| compound | case | theory | volume [Å^3/atom] | lab value |
|---|---|---|---|---|
| alpha-quartz germania | -1.6% [11̄00] uniaxial strain | r2SCAN | 13 | unstrained GeO2 (P3221): volume = 13.53 Å³/atom (diffraction) |